Simulation summary

When BiErO<sub>3</sub> in #161 is calculated with r²SCAN, the lattice thermal conductivity along the a axis at room temperature from the Boltzmann transport equation with r2SCAN is 3.44 W/(m K), the component of the lattice thermal conductivity tensor along b at room temperature (DFT-r2SCAN, BTE) is 3.44 W/(m K), the lattice thermal conductivity along [001] at room temperature obtained by solving the BTE with r2SCAN force constants is 3.49 W/(m K), the MFP below which phonons contribute 50% of κ<sub>lat</sub> at room temperature (r²SCAN, BTE) is 30.3 nm, the mean κ<sub>lat</sub> at room temperature with no phonon–isotope scattering (r2SCAN phonon BTE) is 3.46 W/(m K) and the fractional four-phonon contribution to the inverse lifetime of heat-carrying phonons at room temperature from Boltzmann transport theory at the r2SCAN level is 13.2 %. When the (321) face of O<sub>12</sub>Sb<sub>5</sub>Y<sub>3</sub> in #217 is calculated with r²SCAN (remark: may be polar), the E<sub>surf</sub> is 0.92 J/m^2. When B<sub>2</sub>HfNi<sub>2</sub> in #15 is calculated with r2SCAN, for the best-conducting or the mean polarisation (remark: above a zero of ε1 at 4.03 eV that is too damped to count), the ħω_p of the lowest plasmon (most conductive polarisation or polarisation average) is 21.39 eV. When LaIrO4 in P21/c is calculated with r²SCAN (remark: the magnetic order is undecided), the site magnetic moment (max.) is 0.80 μ_B, the magnetic polarization J is 0.00 T, the absolute spin polarisation at the Fermi level is 0.00 % and the energy by which FM order is favored over the best competing order is -1 meV per magnetic atom. When N<sub>2</sub>V<sub>3</sub> in #31 is calculated with r²SCAN, the E<sub>f</sub> is -1.12 eV per atom. When Bi<sub>2</sub>Nb<sub>2</sub>O<sub>9</sub>Pb in #36 is calculated with r²SCAN, the mean atomic volume is 14.1 Å^3/atom. In experiments on it, the volume is 13.79 Å³/atom (diffraction). We ran r2SCAN+U on γ-FeLiO<sub>2</sub> in #141 and found that its frequency of the softest optical mode at the Brillouin-zone center is 146 1/cm. When 18R-Se<sub>2</sub>Sn in #166 is calculated with r2SCAN+rVV10, the MFP below which phonons contribute 50% of κ<sub>lat</sub> at room temperature (r²SCAN, BTE) is 27.0 nm, the mean κ<sub>lat</sub> at room temperature with no phonon–isotope scattering (r2SCAN phonon BTE) is 6.30 W/(m K), the fractional four-phonon contribution to the inverse lifetime of heat-carrying phonons at room temperature from Boltzmann transport theory at the r2SCAN level is 5.5 % and the Δκ<sub>L</sub>/κ<sub>L</sub> from natural to isotopically pure composition (r2SCAN+vdW, 300 K) is 2.2 %. We ran r²SCAN on clinopyroxene CaZnGe2O6 in C2/c and found that its mean atomic volume is 11.9 Å^3/atom. Experimentally, CaZnGe2O6 (C2/c) has a volume of 12.01 Å³/atom (298 K, diffraction). We ran r2SCAN, of the electrons alone, at long wavelengths on Li<sub>3</sub>Nb<sub>3</sub>O<sub>12</sub>Te in #1 and found that its optical anisotropy Δn is 0.023 and its refractive index is 2.211. When Zr2PS2 in R-3m is calculated with r²SCAN, the K<sub>0</sub> is 37 GPa. We ran an optimally tuned hybrid (PBE-based, with a spin-orbit correction) on CuIn3Se5 in P1 and found that its offset of the lowest direct gap above the band gap, calculated with the optimally tuned hybrid is 0.00 eV. When the (01-14) face of Al<sub>6</sub>Pd<sub>5</sub> in #164 is calculated with r²SCAN, the E<sub>surf</sub> is 1.36 J/m^2. We ran r2SCAN+rVV10 on Sn<sub>4</sub>Th<sub>5</sub> in #193 and found that its principal plasma energy ratio ħω_p,mid/ħω_p,max is 0.51, its fraction of incident solar radiation absorbed by a flat surface is 42 %, its T<sub>vis</sub> (daylight, 10 nm thick film) is 19 %, its LSPR quality factor −ε′/ε″ (λ = 633 nm) is 0.00, its reflectance at 633 nm is 56 % and its ΔR between polarizations at 633 nm is 1 points. When VF2 in P42/mnm is calculated with r²SCAN, the ρ is 3.98 g/cm^3, the formation energy ΔE<sub>cp</sub> relative to the most competing phases is -114 meV per atom and the cohesive energy is 5.19 eV per atom. In experiments on it, the density is 3960 kg/m³, or 3.96 g/cm³ (tetragonal). We ran HSE06 on Sr3ZnON2 in P4/mmm and found that its computed VBM–CBM gap is 1.85 eV. We ran r²SCAN on Li4IrO5 in I4/m and found that its computed minimum direct band gap is 0.64 eV. When KGdS2 in R-3m is calculated with Boltzmann equation in r2SCAN (remark: without scattering by spins), the max/min LTC anisotropy at room temperature (DFT-r2SCAN + BTE) is 2.24, the lowest directional κ<sub>L</sub> at room temperature (r2SCAN, phonon BTE) is 2.35 W/(m K) and the average lattice thermal conductivity at room temperature from the Boltzmann transport equation with r2SCAN is 4.28 W/(m K). We ran r²SCAN on PrSi in #62 (remark: 4f moments left out) and found that its net magnetic moment μ is 0.00 μB/atom. In the lab, it shows a saturation moment per atom of 1.44 μB (FeB-type orthorhombic, single crystal, 2 K, isothermal magnetisation). When Th2O(PO4)2 in Cmce is calculated with r²SCAN, the modulus of elasticity in shear is 36 GPa and the Young modulus is 100 GPa. When tetragonal Na<sub>5</sub>CoO<sub>2</sub>Se in P4/mmm is calculated with HSE06, the computed VBM–CBM gap is 2.71 eV. When Rb2Sn2O3 in I213 is calculated with r2SCAN+rVV10, the net magnetic moment μ is 0.00 μB/atom. We ran HSE06 on Ba<sub>3</sub>O<sub>9</sub>Sc<sub>4</sub> in #166 and found that its computed minimum direct band gap is 5.24 eV. We ran r2SCAN+U on olivine FeMnO<sub>4</sub>Si (temperature: 300) and found that its Γ<sub>4ph</sub>/Γ<sub>total</sub> of heat-carrying phonons at room temperature (r2SCAN+U, BTE) is 9.9 % and its mean free path at which the normalized cumulative κ<sub>ph</sub> reaches 0.5 at room temperature in r²SCAN+U BTE calculations is 14.3 nm. When Al2BiP in I-42d is calculated with Boltzmann equation in r2SCAN+rVV10, the ratio of coherence conductivity κ<sub>c</sub> to total lattice thermal conductivity κ<sub>L</sub> at room temperature (BTE with the r2SCAN functional) is 0.43 %, the max/min LTC anisotropy at room temperature (DFT-r2SCAN + BTE) is 1.18, the lowest directional κ<sub>L</sub> at room temperature (r2SCAN, phonon BTE) is 20.39 W/(m K), the r2SCAN BTE mode-averaged phonon linewidth normalized by frequency at room temperature is 0.55 % and the average lattice thermal conductivity at room temperature from the Boltzmann transport equation with r2SCAN is 22.87 W/(m K). We ran r2SCAN+rVV10 on CsZn₄As₃ in No. 123 and found that its net magnetic moment μ is 0.00 μB/atom. We ran r²SCAN on CN<sub>4</sub>Si<sub>2</sub> in #5 (non-spin-polarized) and found that its E<sub>f</sub> is -0.78 eV per atom. We ran HSE06 on ilmenite-type CuO<sub>3</sub>V in #148 and found that its mean atomic volume is 10.2 Å^3/atom. When Mo2TcSe3I in P-1 is calculated with r2SCAN+rVV10, the lattice thermal conductivity along the a axis at room temperature from the Boltzmann transport equation with r2SCAN is 7.31 W/(m K), the component of the lattice thermal conductivity tensor along b at room temperature (DFT-r2SCAN, BTE) is 7.39 W/(m K), the lattice thermal conductivity along [001] at room temperature obtained by solving the BTE with r2SCAN force constants is 6.99 W/(m K), the MFP below which phonons contribute 50% of κ<sub>lat</sub> at room temperature (r²SCAN, BTE) is 126.7 nm, the mean κ<sub>lat</sub> at room temperature with no phonon–isotope scattering (r2SCAN phonon BTE) is 7.31 W/(m K) and the fractional four-phonon contribution to the inverse lifetime of heat-carrying phonons at room temperature from Boltzmann transport theory at the r2SCAN level is 1.6 %. When S<sub>5</sub>Sc<sub>6</sub> in #12 is calculated with r²SCAN, the mean atomic volume is 18.7 Å^3/atom. We ran r²SCAN on the (0001) surface of Ba2CdTeO6 in R-3 and found that its ionization potential (IP) is 4.57 eV. We ran G0W0@r2SCAN on Al<sub>4</sub>C<sub>5</sub>Hf<sub>2</sub> in #166 and found that its hot-electron lifetime at 2 eV (G0W0) is 7.3 fs, its G0W0 electron inelastic scattering length at 2 eV is 4.4 nm, its G0W0 electron inelastic scattering length at 5 eV is 1.3 nm, its G0W0 quasiparticle lifetime of holes 2 eV below the Fermi level is 3.0 fs and its inelastic mean free path (IMFP) of 2 eV holes from G₀W₀ is 1.3 nm.